gamma-TeO2: theory against experiment

### Volume
| source | value | notes |
|---|---|---|
| DFT (PBE) | 16.82 Å³/atom | calculated |
| SG4 | 15.1 Å³/atom | calculated |
| PET-MAD-S 1.6 (machine-learned potential) | 15.69 Å³/atom | calculated |
| hybrid DFT (HSE06) | 16.46 Å³/atom | calculated |
| r2SCAN+D4 | 15.36 Å³/atom | calculated |
| PET-OMat-S (machine-learned potential) | 17.01 Å³/atom | calculated |
| SevenNet-l3i5 (machine-learned potential) | 16.76 Å³/atom | calculated |
| N12 | 15.82 Å³/atom | calculated |
| DFT (r2SCAN) | 15.85 Å³/atom | calculated |
| MACE-MPA-0 (machine-learned potential) | 16.98 Å³/atom | calculated |
| AM05 | 15.87 Å³/atom | calculated |
| r2SCAN+rVV10 | 15.14 Å³/atom | calculated |
| DFT (PBEsol) | 15.14 Å³/atom | calculated |
| SevenNet-0+D3(BJ) (machine-learned potential) | 15.2 Å³/atom | calculated |
| expt. | 15.23 Å³/atom | diffraction |